Computed values

[HSE06] Ga2AlAsSe3 (Cm): calculated bandgap energy = 1.3 eV
[the Boltzmann equation for a metal (r²SCAN, scaled by Ziman's formula, with PBEsol's spin-orbit correction)] Pd-Pt-Ag compound Pd2PtAg (R-3m), spin-orbit: if heavy: phonon-limited resistivity at 77 K from the Ziman formula (r2SCAN, including any spin-orbit correction) = 2.47 μΩ-cm
[r2SCAN] Sr2NiSi (strontium nickel silicide) (R3m): heat of formation = -0.4 eV/atom
[r²SCAN, from the Fermi surface] Sc-Co-Ga compound Sc2CoGa8 (P4/mmm): mean free-carrier plasma frequency ωpl = 4.92 eV
[r²SCAN0, of the electrons alone, at long wavelengths] Ca2Hf3O8 (calcium hafnium oxide) (C2/m): birefringence = 0.159, refraction index = 1.815
[r2SCAN] Sc-Pd compound Sc6Pd5 (Immm): compression modulus = 101 GPa
[r2SCAN] Ca3IrSi3 (calcium iridium silicide) (Cmcm), (011) surface plane: specific surface energy = 1.0 J/m^2
[r²SCAN+U] CuGeO3 (P21/c): calculated bandgap energy = 1.9 eV; vs experiment: CuGeO3 (Pmma): optical gap 3.5 eV (roughly, at an unstated temperature, from the absorption edge)
[r2SCAN] Sr-Ca-Tl compound SrCaTl (Pnma): modulus of rigidity = 12 GPa, Young's modulus (Y) = 31 GPa
[phonons alone in r²SCAN, at 300 K] V2Ru2Ge (vanadium ruthenium germanide) (R-3m): mean free path of conduction electrons at 300 K with the r2SCAN meta-GGA = 8.8 nm
[HSE06, intrinsic part, bands filled at 300 K] Cd-Bi compound CdBi2 (P-3m1): HSE06 SHC = 930 ħ/e S/cm, σSH (HSE06, spin ∥ spin current) = 272 ħ/e S/cm
[r2SCAN] W-Al compound W3Al8 (C2/m): heat of formation = -0.2 eV/atom